First-principles data

At the DFT (PBEsol) level, B2C2InLi (Imm2) shows a crystal density of 3.977 g/cm^3, an average nearest-neighbour interatomic distance of 1.854 Å, an a of 2.781 Å, a cell length b of 21.62 Å, a lattice constant c of 4.651 Å and a mean distance d_avg of the 18 nearest atoms from the In site of 3.109 Å.

According to PET-OMat-S (machine-learned potential), Li2NbSe6Ta (P4/m) has a cell volume per atom of 23 Å³ per atom.

According to PBE+U, KNa6O6V (R-3m) has a largest on-site spin moment of 0.000 μ_B.

Experimentally, Se (P3121) has a C33 of 83.6 GPa (at room temperature, on a single crystal), a C44 of 14.9 GPa (hexagonal, single crystal, 300 K), a Poisson's ratio of 0.27 (trigonal, isotropic value calculated from elastic data), a longitudinal speed of sound of 3350 m/s (293 K) and a Debye temperature of 150 K (hexagonal, low-temperature value). Experimentally, Se (amorphous) has a transverse speed of sound of 0.96 km/s (290 K). According to PBE+SOC, Se (P3121) (remark: doubtful: it relaxed to a cell whose proportions differ from the given one's by over 8%) has an elastic stiffness c33 of 69.62 GPa, an elastic stiffness c44 of 11.30 GPa, a Poisson's ratio (Voigt–Reuss–Hill average) of 0.224, a longitudinal acoustic velocity (polycrystalline average) of 1.991 km/s, a polycrystalline transverse sound velocity of 1.187 km/s and a Debye temperature (elastic) of 126.1 K.

At the GFN1-xTB (tight binding) level, SnSi7C4Ge4 (P3m1) (at 10 GPa) (remark: doubtful: the cells may differ in a second way, such as a distortion that only some of them made, so their differences needn't come from the stated change) shows a cell volume per atom of 15 Å³ per atom.

At the DFT (PBE) level, PtAuIn2Ge2 (R-3m) (on the lattice of PtAuHg2Ge2) shows a D(E) averaged from about 0.2 eV below to about 0.2 eV above E_F of 0.390 states/eV per atom.

At the r2SCAN meta-GGA level, MoReS2Te2 (Imm2) ((001) plane strained biaxially by +1.2%) shows a cell volume per atom of 22 Å³ per atom.

According to PET-MAD-S 1.6 (machine-learned potential), AlIn3P4 (Amm2) (+1% [010] uniaxial strain) has a cell volume per atom of 24 Å³ per atom.

In the lab, unstrained ZnSe0.5Te0.5 (alloy, F-43m) shows a band gap of 2.12 eV. At the DFT (PBE) level, Zn2SeTe (P-4m2) (+2% uniaxial strain along [110]) shows a calculated bandgap energy of 0.8 eV.

At the r2SCAN meta-GGA level, Pb5STe4 (I4/mmm) ((001) plane strained biaxially by +1%) shows an orientationally averaged effective hole mass (harmonic average) of 0.124 m0.

At the DFT (PBEsol) level, rock-salt barium telluride shows a total (electronic + ionic) dielectric constant of 13.

At the r2SCAN meta-GGA level, FeNi (R-3m) (remark: doubtful: it includes the strain energy of another functional's geometry) shows a formation energy per atom of 0.0 eV atom⁻¹.

At the DFT (PBEsol) level, Al2CoNi2Ti (P3m1) shows a D(E) averaged from about 0.2 eV below to about 0.2 eV above E_F of 0.780 states/eV per atom.

According to rSCAN, Ag2LaLi (P4/mmm) (+1.6% [110] uniaxial strain) has a cell volume per atom of 23 Å³ per atom.

According to DFT (PBE), C2HfSi (P6_3mc) has an orientationally averaged effective hole mass (harmonic average) of 0.417 m0.

At the DFT (PBE) level, CsCl-type CuZr shows a D(E) averaged from about 0.2 eV below to about 0.2 eV above E_F of 1.374 states/eV per atom.

According to rSCAN, AgHfSn (P-62m) (remark: doubtful: it includes the strain energy of another functional's geometry) has a formation energy per atom of -0.1 eV atom⁻¹.

According to DFT (PBE), HfN2Zr (P-6m2) ((0001) in-plane biaxial strain of +2.4%, no out-of-plane cell relaxation) has a D(E) averaged from about 0.2 eV below to about 0.2 eV above E_F of 0.262 states/eV per atom, a strain energy of 25.67 meV/atom and an avg. in-plane stress (+ = tension) of 13.95 GPa.

At the DFT (PBEsol) level, CrMnPGe (P3m1) (remark: not the ground state) shows a D(E) averaged from about 0.2 eV below to about 0.2 eV above E_F of 0.913 states/eV per atom, a Fermi velocity averaged over the Fermi surface of 1.940 10⁵ m/s, a spin polarisation of the electronic states near the Fermi level of 46.91 % and a largest on-site spin moment of 1.053 μ_B.

Experimentally, BaNi2V2O8 (R-3) has an ordered moment of 1.55 μB (for Ni, 8 K, neutron powder diffraction). According to TPSS, BaNi2V2O8 (barium nickel vanadate) (R-3) has an orientationally averaged effective hole mass (harmonic average) of 3.450 m0 and a largest on-site spin moment of 1.448 μ_B.

At the PET-MAD-S 1.6 (machine-learned potential) level, CsCdF2I (Pmmm) shows a formation energy per atom of -2.2 eV atom⁻¹.

In the lab, AlP (F-43m) at ambient pressure shows a zone-centre TO phonon of 13.2 THz. According to r2SCAN+D3(BJ), B3 aluminium phosphide (external pressure of 3 GPa) (remark: without LO-TO splitting) has an ω_max(Γ) of 462 cm⁻¹.

At the PET-OMAD-S (machine-learned potential) level, GaIn3P4 (P-43m) shows a cell volume per atom of 24 Å³ per atom.

According to PET-OMAD-S (machine-learned potential), InN3ScY (I4mm) has a cell volume per atom of 13 Å³ per atom.